{"compound": "NiSO4", "space_group": "Cmcm", "method": "r2SCAN+rVV10", "ΔE_f [eV atom⁻¹]": -1.46, "observed": "formation enthalpy -873 kJ/mol, or -1.508 eV/atom (powder, 298.15 K, calorimetry)"}
{"compound": "cubic Ni3Ga7", "space_group": "No. 229", "method": "DFT-r2SCAN", "ΔE_f [eV atom⁻¹]": -0.31}
{"compound": "monoclinic PrTa3O9", "space_group": "No. 11", "method": "DFT-r2SCAN", "ΔE_f [eV atom⁻¹]": -3.29}
{"compound": "zinc blende silver monoiodide", "method": "DFT-r2SCAN", "ΔE_f [eV atom⁻¹]": -0.31, "observed": "formation enthalpy -14.91 kcal/mol, or -0.3233 eV/atom (zinc blende (γ))"}
{"compound": "orthorhombic AuHf23N12", "space_group": "No. 25", "method": "DFT-r2SCAN", "ΔE_f [eV atom⁻¹]": -1.25}
{"compound": "Ti3Pb", "space_group": "P63/mmc", "method": "DFT-r2SCAN", "ΔE_f [eV atom⁻¹]": -0.14}
{"compound": "Mn24HfSi7O32F16", "space_group": "Cm", "method": "r2SCAN+U", "ΔE_f [eV atom⁻¹]": -2.67}
{"compound": "monoclinic BaGa2As2", "space_group": "No. 14", "method": "DFT-HSE06", "ΔE_f [eV atom⁻¹]": -0.77}
{"compound": "orthorhombic TlO(OH)", "space_group": "No. 31", "method": "DFT-r2SCAN", "ΔE_f [eV atom⁻¹]": -0.89}
{"compound": "orthorhombic lead(II) zirconate (PbZrO3)", "space_group": "No. 44", "system": "ISPIN = 1", "method": "DFT-HSE06", "ΔE_f [eV atom⁻¹]": -2.53}
{"compound": "monoclinic Ti2NbC2", "space_group": "No. 12", "method": "DFT-r2SCAN", "ΔE_f [eV atom⁻¹]": -0.79}
{"compound": "monoclinic CaFe3Si4O12", "space_group": "No. 5", "method": "r2SCAN+U", "ΔE_f [eV atom⁻¹]": -2.70}
{"compound": "bcc Fe", "space_group": "Im-3m", "method": "DFT-r2SCAN", "ΔE_f [eV atom⁻¹]": 0.00}
{"compound": "moganite (silicon(IV) oxide)", "method": "r2SCAN+rVV10", "ΔE_f [eV atom⁻¹]": -3.05, "observed": "SiO2 (cristobalite): formation enthalpy -909.5 kJ/mol (298 K)"}
{"compound": "tetragonal HfCo2Al5", "space_group": "No. 139", "method": "DFT-r2SCAN", "ΔE_f [eV atom⁻¹]": -0.48}
{"compound": "orthorhombic Dy3TeSe2", "space_group": "No. 71", "method": "r2SCAN+rVV10", "ΔE_f [eV atom⁻¹]": -1.86}